formula, symmetry, case, theory, remark, result, measured
tetragonal calcium monofluoride (CaF), No. 129, -, r2SCAN+rVV10, -, shear modulus μ 22 GPa; Young's modulus 57 GPa, -
orthorhombic strontium gallium sulfide (SrGa2S4), No. 70, -, "r2SCAN+U ΔSCF, scaled to measurement", -, estimated position of the lowest-energy 4f–5d absorption of trivalent cerium 3.00 eV, -
monoclinic LiH5C3O4, No. 14, (10-2)-oriented surface, r2SCAN+rVV10, -, γ_surf 0.23 J/m2, -
monoclinic CuIn3, No. 11, (011)-oriented surface, DFT (r2SCAN), -, electron work function 4.16 eV, -
BaCoO2, P3121, -, r2SCAN+rVV10, -, average volume per atom 16.3 Å^3/atom, volume = 16.62 Å³/atom (diffraction)
tetragonal Mg3ZrCd4, No. 123, "ion: H, by: interstitial, directions: 1", "r2SCAN+rVV10 (on a learned potential's structures, which DFT didn't relax again where its forces were small, with any size correction from that potential's own relaxations)", -, diffusion barrier of interstitial hydrogen along the most favourable path 0.19 eV, -
tetragonal Cu5Au4Al, No. 83, -, DFT (r2SCAN), -, average volume per atom 14.2 Å^3/atom, -
Fe14AlSi, P4/mmm, -, DFT (r2SCAN), -, lowest formation energy of an AB + BA antisite defect pair -0.06 eV, -
zinc-blende GeSi, F-43m, -, TASK, -, calculated TASK band gap indirectness (E_dir − Eg) 1.69 eV, -
monoclinic NdTa3O9, No. 11, -, DFT (r2SCAN), -, heat of formation -3.31 eV per atom, -
Fe13Pb3, Pm-3m, -, DFT (r2SCAN), -, density 9.96 g/cm^3; ΔE vs. competing phases 277 meV/atom; cohesive energy 4.04 eV per atom; density of states at the Fermi level 0.55 per eV per atom, -
α-zirconium tungstate, -, Te_Zr center, "the study of a defect (r2SCAN, against HSE06's band edges)", -, E_f(defect) at EF = (EV + EC)/2 for the most favorable chemical potentials 0.87 eV, -
orthorhombic Rb3In2Sb3, No. 63, -, "r2SCAN+rVV10, with faces that a learned potential relaxed and DFT didn't", -, 5 nm particle formation energy from slabs optimized with a machine learning potential rather than DFT -0.414 eV per atom, -
Fe4CoGe2, R-3m, -, DFT (r2SCAN), -, heat of formation -0.01 eV per atom, -
cubic lanthanum metal (La), No. 229, spin-restricted, DFT (r2SCAN), -, heat of formation 0.12 eV per atom, -
tetragonal Zn3CoFe8O16, No. 115, -, r2SCAN+U, -, bulk elastic modulus 184 GPa, -
hexagonal CsDyS2, No. 194, -, r2SCAN+rVV10, -, bulk elastic modulus 48 GPa, -
Ag2SnSe3, Cc, -, r2SCAN+rVV10, -, density 6.12 g/cm^3; ΔE vs. competing phases 18 meV/atom; cohesive energy 3.25 eV per atom, "Ag2SnSe3 (cubic): density = 7.05 g/cm³ (synthesized at 6.5 GPa and 1000 C, X-ray density)"
orthorhombic thallium(I) metavanadate (TlVO3), No. 57, (120)-oriented surface, r2SCAN+rVV10, -, E_vac − E_VBM 7.34 eV, -
K3BiTe3, P213, -, DFT (r2SCAN), -, calculated direct band gap 1.82 eV; calculated Eg (with SOC) 1.39 eV, -
orthorhombic vanadium monoboride (VB), No. 62, -, DFT (r2SCAN), -, net magnetic moment μ 0.00 μ_B/atom, -
monoclinic Sm2CuGe2O8, No. 8, -, DFT (r2SCAN), 4f moments left out, net magnetic moment μ 0.00 μ_B/atom, -
trigonal Hf6CN2, No. 162, (3-1-21)-oriented surface, DFT (r2SCAN), -, γ_surf 2.05 J/m2, -
Ag3Ge5P6, I-43m, interstitial Al, a hydrogen-like model (on r2SCAN's band mass), a hydrogen-like estimate, depth of the donor charge transition level from the CBM 0.01 eV, -
hexagonal Mn2Si, No. 194, (10-13)-oriented surface, DFT (r2SCAN), perhaps lowered by a distortion, γ_surf 1.68 J/m2, -
TlMo3Se3, P63/m, -, DFT (r2SCAN), -, density 7.45 g/cm^3; ΔE vs. competing phases -61 meV/atom; cohesive energy 4.37 eV per atom, -
hexagonal TiCrAs, No. 189, spin-restricted, DFT (r2SCAN), -, heat of formation -0.57 eV per atom, -
PrCrF6, Fm-3m, -, r2SCAN+U, 4f levels left out, calculated band gap 4.22 eV, -
rock-salt CaO, Fm-3m, -, r2SCAN+U, -, shear modulus μ 82.1 GPa; Young's modulus 200 GPa, "shear modulus = 80.59 GPa (B1), Young's modulus = 200 GPa (ceramic)"
ZrPt2In7, I4/mmm, -, DFT (r2SCAN), -, heat of formation -0.48 eV per atom, -
Sc5Ni2Bi, I4/mcm, (001) surface, DFT (r2SCAN), -, electron work function 3.96 eV, -
BeSiAsP, Cc, -, DFT (r2SCAN), -, shear modulus μ 70 GPa; Young's modulus 167 GPa, -